DFT (PBEsol) gives A15 Nb3Sn a volume of 18.2 Å³ per atom. Experiment gives it a volume of 18.64 Å³/atom (diffraction). r2SCAN with the coupling to phonons gives cubic H2 Ta1 (#225) a Sommerfeld coefficient γ in r2SCAN of 4.36 mJ/(mol K²). r2SCAN meta-GGA predicts that cubic F6 Na1 Ta1 (#225) has a volume of 18.2 Å³ per atom. r2SCAN meta-GGA gives marcasite-type FeP2 a magnetic moment of 0.00 μB per atom. r2SCAN meta-GGA gives A15 Mo3Os a density of 12.94 g/cm³, an energy above competing phases of 26 meV/atom, a cohesive energy of 6.24 eV/atom and a states at Fermi level of 0.91 per eV per atom. Experiment gives it a density of 13.1 g/cm³ (approximate). HSE06 hybrid DFT predicts that rhombohedral Na1 Sb1 Se2 (#166) has a calculated least direct gap of 1.38 eV. As measured, Na1 Sb1 Se2 (Fm-3m) has a band gap of 1.3 eV (298 K, approximate). r2SCAN meta-GGA gives Cu2MgSiS4 (Pmn21) a bulk modulus of 80 GPa. r2SCAN+rVV10, harmonic predicts that Cs2KYCl6 (Fm-3m) has a lowest phonon among the waves that double the cell (negative if imaginary) by r2SCAN of -41 cm⁻¹, a highest phonon at Γ without the LO shift by r2SCAN of 297 cm⁻¹, a highest phonon by r2SCAN with dispersion forces of 318 cm⁻¹, a frequency of the most imaginary phonon by r2SCAN with dispersion forces (negative, or 0 if there is none) of -43 cm⁻¹, a frequency of the lowest optical phonon at the zone's centre by r2SCAN with dispersion forces (negative if imaginary) of -43 cm⁻¹ and a frequency of the octahedra's tilt by r2SCAN with dispersion forces (negative if imaginary) of -42.5 cm⁻¹. DFT (PBEsol) predicts that Ni2TiAl (Fm-3m) has a magnetic moment of 0.00 μB per atom. r2SCAN meta-GGA predicts that MgZrF6 (Fm-3m) has a magnetic moment of 0.00 μB per atom. r2SCAN meta-GGA gives hexagonal As1 Ba1 Li1 (#187) a calculated band gap of 1.00 eV. r2SCAN+rVV10 gives rhombohedral La1 Rb1 Se2 (#166) a magnetic moment of 0.00 μB per atom. anisotropic Eliashberg theory in PBEsol gives gamma-TiAl a superconducting temperature by anisotropic Eliashberg theory of 1.7 K. strained cells' levels (r2SCAN, without spin-orbit coupling) gives Cu2MgSnS4 (Pmn21) (temperature: 300, bands: hse06, carriers: holes, doping: 19) a holes' deformation potential of 1.0 eV. r2SCAN+rVV10, harmonic predicts that cubic Cl6 Cs2 Li1 Lu1 (#225) has a highest phonon by r2SCAN with dispersion forces of 298 cm⁻¹, a frequency of the most imaginary phonon by r2SCAN with dispersion forces (negative, or 0 if there is none) of 0 cm⁻¹, a frequency of the lowest optical phonon at the zone's centre by r2SCAN with dispersion forces (negative if imaginary) of 57 cm⁻¹ and a frequency of the octahedra's tilt by r2SCAN with dispersion forces (negative if imaginary) of 59.7 cm⁻¹. HSE06 hybrid DFT gives α-LiGaO2 (R-3m) a magnetic moment of 0.00 μB per atom.